{"compound": "PtPdSi2", "space_group": "P21/m", "system": "+1.2% biaxial strain in the (010) plane", "method": "SCAN", "density of states within about 0.2 eV of the Fermi level [states/eV per atom]": 0.246}
{"compound": "Fe4Ir3Ni", "space_group": "I4/mmm", "method": "SOGGA11", "remark": "not the ground state", "density of states within about 0.2 eV of the Fermi level [states/eV per atom]": 1.320, "spin polarisation near the Fermi level [%]": 16.69, "largest spin moment on one atom [μB]": 1.972}
{"compound": "strontium cobalt tungstate", "space_group": "Fm-3m", "method": "revTPSS", "density of states within about 0.2 eV of the Fermi level [states/eV per atom]": 0.425, "spin polarisation near the Fermi level [%]": -99.23, "largest spin moment on one atom [μB]": 2.619, "lab value": "Sr2CoWO6 (P21/c): ordered moment 2.35 μB (powder, for Co, 4 K, neutron diffraction)"}
{"compound": "Ag2Hg5V", "space_group": "I4/mmm", "method": "GAM", "density of states within about 0.2 eV of the Fermi level [states/eV per atom]": 0.436, "spin polarisation near the Fermi level [%]": 16.68, "largest spin moment on one atom [μB]": 2.755}
{"compound": "SnTe2", "space_group": "P-3m1", "method": "r2SCAN+D3(BJ)", "density of states within about 0.2 eV of the Fermi level [states/eV per atom]": 0.508, "mean Fermi velocity [10⁵ m/s]": 8.200}
{"compound": "Cd3Se5SnZn", "space_group": "R3m", "method": "r²SCAN", "density of states within about 0.2 eV of the Fermi level [states/eV per atom]": 0.122}
{"compound": "ordered Sn0.625Si0.375", "space_group": "P-4m2", "system": "+2.25% [110]/[001] shear strain", "method": "DFT-LDA", "density of states within about 0.2 eV of the Fermi level [states/eV per atom]": 0.112}
{"compound": "CuOPTh", "space_group": "P4/nmm", "method": "HSE", "density of states within about 0.2 eV of the Fermi level [states/eV per atom]": 0.022}
{"compound": "AlB2-type chromium diboride", "method": "WC", "density of states within about 0.2 eV of the Fermi level [states/eV per atom]": 0.803, "mean Fermi velocity [10⁵ m/s]": 2.703, "spin polarisation near the Fermi level [%]": 52.40, "largest spin moment on one atom [μB]": 0.802, "lab value": "ordered moment 0.5 μB (hexagonal C32 (AlB2-type), single crystal, for Cr, neutron scattering)"}
{"compound": "LiCuAg3Zn4", "space_group": "Imm2", "system": "+1.5% biaxial strain in the (010) plane", "method": "WC", "density of states within about 0.2 eV of the Fermi level [states/eV per atom]": 0.272}
{"compound": "KCu4S3", "space_group": "P4/mmm", "system": "+2% biaxial strain in the (001) plane, other dimensions held", "method": "HSE03", "remark": "doubtful: the k-mesh, or the interpolation on it, may be too coarse", "density of states within about 0.2 eV of the Fermi level [states/eV per atom]": 0.405}
{"compound": "CuInOTe", "space_group": "P4/nmm", "method": "LDA+U", "density of states within about 0.2 eV of the Fermi level [states/eV per atom]": 0.322}